First-principles data

Compound  Symmetry  System  Functional  Remark  Result  experiment
W2Si  I4/mcm  -  GGA-PBEsol  -  density 15.28 g/cm³; mean distance to the nearest neighbour 2.511 Å; lattice constant a 5.934 Å; lattice constant c 4.884 Å; mean distance from the W site to its 15 nearest neighbours 2.906 Å  -
Gd2RuAl  P63cm  -  PBE+U  -  net magnetic moment 3.68 μB/atom  -
tetragonal Li2PtF6 (lithium hexafluoroplatinate(IV))  P42/mnm  under biaxial strain of +3% in the (001) plane  mBJ  doubtful  mean electron effective mass 3.30 m_e  -
tetragonal CuIn3As2Se2  P-4m2  -  GGA-PBEsol  -  calculated band gap 0.00 eV  -
ZrN  P63/mmc  -  GGA-PBEsol  -  volume 11.8 Å³/atom  ZrN (Fm-3m): volume 11.99 Å³/atom (diffraction)
orthorhombic MgZn5O6  C222  uniaxially strained by -1.5% along [001]  GGA-PBEsol  -  lattice constant a 4.588 Å; lattice constant b 13.77 Å; lattice constant c 4.490 Å; density 5.236 g/cm³; mean distance to the nearest neighbour 1.970 Å; shortest distance from Mg to its first shell of neighbours 1.965 Å  -
cubic Sb2Pb2O7  -  uniaxially strained by -1% along [110]  GGA-PBE  doubtful: the cells may differ in a second way, such as a distortion that only some of them made, so their differences needn't come from the stated change  density of states within about 0.4 eV of the Fermi level 0.218 states/eV per atom  -
tetragonal MgVO2S  P4/mmm  -  MACE-MPA-0 (machine-learned potential)  -  shear modulus (Hill average) 36.04 GPa; Young's modulus (Hill average) 95.07 GPa; elastic constant C11 342.6 GPa; elastic constant C12 98.77 GPa; elastic constant C13 21.92 GPa; elastic constant C33 68.38 GPa  -
CsCl-type MgPd  -  under uniaxial strain of +3% in the [001] direction, other dimensions fixed  PET-MAD-S 1.6 (machine-learned potential)  -  energy relative to the unstrained cell 4.250 meV/atom; uniaxial stress, positive in tension 2.836 GPa  -
trigonal WSnTe4  P3m1  -  rev-vdW-DF2  -  volume 28.5 Å³/atom  -
rhombohedral V2Te3  R-3  under biaxial strain of +1% in the (0001) plane  GGA-PBE  -  volume 25.3 Å³/atom  -
cubic VAg3  Pm-3m  -  GGA-PBE  -  density of states within about 0.2 eV of the Fermi level 0.687 states/eV per atom; mean Fermi velocity 3.356 10⁵ m/s; spin polarisation near the Fermi level 38.31 %; largest spin moment on one atom 2.767 μB  -
cubic Cs2GeCl6 (cesium hexachlorogermanate)  Fm-3m  under biaxial strain of -1.5% in the (001) plane  GGA-PBEsol  -  density 3.500 g/cm³; mean distance to the nearest neighbour 2.589 Å; shortest distance from Cs to its first shell of neighbours 3.565 Å; longest distance from Cs to its first shell of neighbours 3.613 Å; strain normal to the (001) plane 1.410 %  unstrained Cs2GeCl6 ((NH4)2PtCl6 type, Fm-3m): density 3.45 g/cm³ (single crystal)
trigonal HfSnS4  P-3m1  under biaxial strain of -1.2% in the (0001) plane  PBE+D3(BJ)  -  static dielectric constant 22.1  -
tetragonal BiAlO3  I4/mcm  -  r²SCAN  -  calculated smallest direct gap 2.168 eV  -
rhombohedral Si2CGe  R3m  uniaxially strained by -1.5% along [0001]  GFN1-xTB (tight binding)  -  density of states at the Fermi level 0.104 states/eV per atom; energy relative to the unstrained cell 2.567 meV/atom; uniaxial stress, positive in tension -3.385 GPa  -
trigonal ScInTe3  P3m1  -  r2SCAN+SOC  doubtful: it includes the strain energy of another functional's geometry  formation energy -0.74 eV/atom  -
trigonal SiO2 (silica)  P3121  under biaxial strain of +1.2% in the (0001) plane  GGA-PBEsol  -  lowest optical phonon at the zone centre (negative if imaginary) 113.3 cm⁻¹; mean electronic relative permittivity 2.466; long-wavelength refractive index (mean over directions) 1.570; birefringence (extraordinary less ordinary index) 0.006  unstrained SiO2 (quartz, P3121): refractive index 1.553 (at 589.3 nm, 293 K), size of the birefringence 0.009 (amethyst quartz); unstrained SiO2 (α-quartz, P3121): electronic permittivity 2.4
SnTe  Pm-3m  -  GGA-PBEsol  -  longitudinal speed of sound in a polycrystal 3.033 km/s; transverse speed of sound in a polycrystal 1.301 km/s; elastic Debye temperature 144.8 K  SnTe (Fm-3m): longitudinal speed of sound 3.23 km/s (298 K), transverse speed of sound 1750 m/s, or 1.75 km/s (ultrasonic pulse echo), Debye temperature 130 K (calorimetric, thermodynamic Debye temperature)
ZrTiSnSe6  -  sheet, -1.2% biaxial strain in its plane  r²SCAN  -  mean distance to the nearest neighbour 2.599 Å; height between the outermost atoms 3.327 Å; shortest distance from Se to its first shell of neighbours 2.489 Å; longest distance from Se to its first shell of neighbours 2.810 Å  -
NbS2  -  sheet, +1.5% biaxial strain in its plane  GFN1-xTB (tight binding)  without LO-TO splitting  highest zone-center phonon frequency 329 cm-1  -
monoclinic In3Cu5O4  C2/m  -  GGA-PBE  doubtful: the average over energy may be far from the value at the Fermi level itself, and can even change the other way  density of states within about 0.4 eV of the Fermi level 0.175 states/eV per atom  -
Sr2TiSnO6  I4/m  -  GGA-PBE  doubtful: it includes the strain energy of another functional's geometry  formation energy -2.68 eV/atom  -
tetragonal CsTlNb2O7  P4/mmm  -  GGA-PBE  doubtful  density of states within about 0.4 eV of the Fermi level 0.282 states/eV per atom  -
rhombohedral Zn2PBr  R-3m  -  MACE-MPA-0 (machine-learned potential)  -  volume 19.8 Å³/atom  -
Heusler Co2MnGa  Fm-3m  +1.5% uniaxial strain along [110]  PW91  -  density of states within about 0.2 eV of the Fermi level 0.592 states/eV per atom; mean Fermi velocity 1.940 10⁵ m/s; spin polarisation near the Fermi level 68.17 %; largest spin moment on one atom 2.710 μB  unstrained Co2MnGa (L21, Fm-3m): ordered moment 3 μB (for Mn)
Ta3Se2S4  -  two-dimensional structure, at the lattice parameters of Mo3Se2S4  r²SCAN  -  density of states within about 0.2 eV of the Fermi level 0.722 states/eV per atom  -
trigonal ordered W0.5Mo0.5N  P-3m1  -  LAK  -  density of states within about 0.2 eV of the Fermi level 0.435 states/eV per atom; mean Fermi velocity 7.443 10⁵ m/s  -
W5S6Se4  Cm  -0.8% biaxial strain in the (001) plane  GFN1-xTB (tight binding)  -  hole mass (harmonic mean over directions) 0.637 m_e; energy relative to the unstrained cell 0.940 meV/atom; mean in-plane stress, positive in tension -1.090 GPa  -
tetragonal ordered PbS0.25Se0.75  P4/mmm  uniaxially strained by -1.5% along [001]  PET-OMat-S (machine-learned potential)  without LO-TO splitting  highest zone-center phonon frequency 184 cm-1  -
tetragonal In2FeF4  I4/mmm  -  r²SCAN  -  density of states within about 0.2 eV of the Fermi level 0.563 states/eV per atom; spin polarisation near the Fermi level -93.32 %; largest spin moment on one atom 3.477 μB  -
trigonal PbGe2C  P3m1  -  r²SCAN  -  density of states within about 0.2 eV of the Fermi level 0.468 states/eV per atom  -